PbGe12Si11O48 [C2]; DFT (r2SCAN); atomic volume 13 Å³/atom
CoBeB [Pnma]; DFT (r2SCAN); atomic volume 7 Å³/atom
Cd17Te2 [P321]; r²SCAN+rVV10; atomic volume 25 Å³/atom
PbGaSbO4 [P42/m]; DFT (r2SCAN); atomic volume 15 Å³/atom
Sr4PdSe3 [Pm-3m]; r²SCAN+rVV10; atomic volume 30 Å³/atom
Cs2MgAu9 [Pmm2]; DFT (PBEsol); atomic volume 22 Å³/atom
Mg3WO6 [Pc]; r²SCANh; atomic volume 10 Å³/atom
SmBr2F [R3m]; rev-vdW-DF2; atomic volume 25 Å³/atom
α-GaPO4 [P3121]; HSEsol; atomic volume 13 Å³/atom; vs expt.: volume = 12.60 Å³/atom (173 K, diffraction)
Ag2Cu2MgCdSi2Te8 [P1]; r²SCAN+rVV10; atomic volume 29 Å³/atom
RbY2AsTe2 [P-3m1]; r²SCAN+rVV10; atomic volume 32 Å³/atom
BaCu2O4 [Fmmm]; r²SCAN+U; atomic volume 16 Å³/atom